First-principles data

Within HSE, rhombohedral Sc<sub>2</sub>Se<sub>2</sub>Te (R-3m, No. 166) is found to have a calculated smallest direct gap of 2.348 eV.

Within r²SCAN, CdCl2 (R-3m) is found to have a calculated smallest direct gap of 4.259 eV. Experimentally, it has a band gap of 6.4 eV (single crystal, near-normal-incidence reflectance).

2H-SnS<sub>2</sub> (P-3m1, No. 164) was studied in LDA+SOC, where its calculated smallest direct gap equals 1.501 eV. Experiment gives it a smallest direct gap of 2.88 eV (CdI2 type, single crystal, forbidden direct transitions, optical absorption).

Within GGA-PBE, orthorhombic Sn<sub>2</sub>F<sub>3</sub>I (Cmcm, No. 63) is found to have a calculated smallest direct gap of 2.456 eV.

The (110) surface of β-Y<sub>2</sub>Si<sub>2</sub>O<sub>7</sub> (slab thickness = 10.8 Å) was studied in GGA-PBEsol, where its calculated smallest direct gap equals 4.196 eV.

The (11-20) surface of trigonal TaBaSbO<sub>6</sub> (P312, No. 149) (slab thickness = 10.7 Å) was studied in GGA-PBE, where its calculated smallest direct gap equals 2.576 eV.

orthorhombic Zn<sub>2</sub>CdMgO<sub>4</sub> (Amm2, No. 38) was studied in HSE, where its calculated smallest direct gap equals 2.283 eV.

Within GGA-PBE, the (11-20) surface of trigonal BaCd<sub>2</sub>SbBi (P3m1, No. 156) (slab thickness = 4.9 Å) is found to have a calculated smallest direct gap of 1.092 eV.

hexagonal YTeCl (P6<sub>3</sub>mc, No. 186) was studied in HSE06@PBE, where its calculated smallest direct gap equals 3.103 eV.

orthorhombic TaCuS<sub>3</sub> (Pnma, No. 62) was studied in HSE (remark: doubtful: the step to a band edge, which was taken from another method's bands, may not hold here), where its calculated smallest direct gap equals 1.098 eV. Measurements on it find an optical gap of 1.0 eV (roughly, at an unstated temperature, by diffuse reflectance, on a powder).

A sheet of SbOBr (P4/nmm) (1 layer) was studied in HSE, where its calculated smallest direct gap equals 3.687 eV.

The (110) surface of SnSiO4 (C2221) (5.1 Å film) was studied in PBE0@PBE, where its calculated smallest direct gap equals 5.421 eV.